DFT results

| Formula | Space group | System | Method | Result | experimental value |
|---|---|---|---|---|---|
| Rh<sub>3</sub>Sr<sub>2</sub>Sb<sub>4</sub> | Fmmm | - | DFT-r2SCAN | lattice constant a 6.004 Å; lattice constant b 10.64 Å; lattice constant c 13.49 Å; density 7.477 g/cm³; mean distance to the nearest neighbour 2.815 Å; shortest distance between two atoms 2.623 Å | - |
| AlIn<sub>6</sub>P<sub>5</sub>Sb<sub>2</sub> | P1 | germanium incorporated on the antimony sublattice (Ge<sub>Sb</sub>) (site 1 of 2), 1 out of 4 | DFT-r2SCAN | lattice constant a 4.147 Å; lattice constant b 7.347 Å; lattice constant c 12.90 Å; mean distance from the doped site to its 4 nearest neighbours 2.621 Å; change in volume per atom -1.596 % | - |
| wurtzite gallium mononitride | - | chlorine incorporated on the nitrogen sublattice (Cl<sub>N</sub>), dopant: Cl, 25% | DFT-r2SCAN | lattice constant a 3.184 Å; lattice constant c 6.576 Å; mean distance from the doped site to its 4 nearest neighbours 2.935 Å; change in volume per atom 26.96 % | - |
| CuSrSb | P6<sub>3</sub>/mmc | - | DFT-r2SCAN | lattice constant a 4.514 Å; lattice constant c 8.897 Å | a = 4.527, c = 8.752 Å (powder, X-ray diffraction) |
| RhYSr<sub>3</sub>O<sub>6</sub> | R-3c | calcium incorporated on the yttrium sublattice (Ca<sub>Y</sub>), 1 out of 4 | DFT-PBEsol | lattice constant a 9.682 Å; lattice constant c 11.28 Å; mean distance from the doped site to its 6 nearest neighbours 2.314 Å; change in volume per atom -0.098 % | - |
| Zn<sub>2</sub>ZrY | - | film with its surfaces parallel to the (110) planes, roughly 7 angstroms thick, using the ordered phase's crystallographic axes | DFT-PBEsol | lattice constant a 4.810 Å; lattice constant b 6.795 Å; mean distance to the nearest neighbour 2.847 Å; height between the outermost atoms 5.281 Å | - |
| MgIn12Sn3 | P4/mmm | - | DFT-r2SCAN | lattice constant a 4.498 Å; lattice constant c 20.57 Å | - |
| Cu<sub>3</sub>AsTe<sub>4</sub> | I-42m | - | DFT-r2SCAN | lattice constant a 5.978 Å; lattice constant c 11.87 Å | - |
| lithium indium double tungstate (LiInW<sub>2</sub>O<sub>8</sub>) | C2/c | chlorine incorporated on the oxygen sublattice (Cl<sub>O</sub>) (site 4 of 4), 1 out of 32 | DFT-HSE06 | lattice constant a 9.705 Å; lattice constant b 11.71 Å; lattice constant c 5.017 Å; mean distance from the doped site to its 3 nearest neighbours 2.412 Å; change in volume per atom 2.258 % | - |
| NiVP | P-62m | - | DFT-r2SCAN | lattice constant a 5.796 Å; lattice constant c 3.544 Å | - |
| Ba2Pt3CuGe4 | C222 | - | DFT-r2SCAN | lattice constant a 6.382 Å; lattice constant b 6.408 Å; lattice constant c 10.11 Å | - |
| CsCl-type RuV | - | magnesium incorporated on the vanadium sublattice (Mg<sub>V</sub>), 1 out of 16 | DFT-r2SCAN | lattice constant a 2.990 Å; mean distance from the doped site to its 8 nearest neighbours 2.638 Å; change in volume per atom 0.392 % | - |
| Nb2Mo3N5 | P-6m2 | C substituting for N (site 3 of 3), 1 in 20 | DFT-r2SCAN | lattice constant a 2.907 Å; lattice constant c 14.21 Å; mean distance from the doped site to its 6 nearest neighbours 2.174 Å; change in volume per atom 0.090 % | - |
| rhombohedral diindium trioxide | - | beryllium incorporated on the indium sublattice (Be<sub>In</sub>), 1 out of 12 | DFT-r2SCAN | lattice constant a 5.433 Å; lattice constant c 14.79 Å; mean distance from the doped site to its 6 nearest neighbours 2.326 Å; change in volume per atom -1.728 % | - |
| Al<sub>2</sub>Ni | Immm | - | DFT-PBEsol | lattice constant a 3.108 Å; lattice constant b 3.181 Å; lattice constant c 7.973 Å; density 4.747 g/cm³; mean distance to the nearest neighbour 2.527 Å; shortest distance between two atoms 2.513 Å | - |
| Ti<sub>3</sub>Se<sub>4</sub> | P6<sub>3</sub>/m | gallium incorporated on the titanium sublattice (Ga<sub>Ti</sub>), dopant: Ga, 5.56% | DFT-r2SCAN | lattice constant a 9.896 Å; lattice constant c 3.609 Å; mean distance from the doped site to its 6 nearest neighbours 2.647 Å; change in volume per atom 0.999 % | - |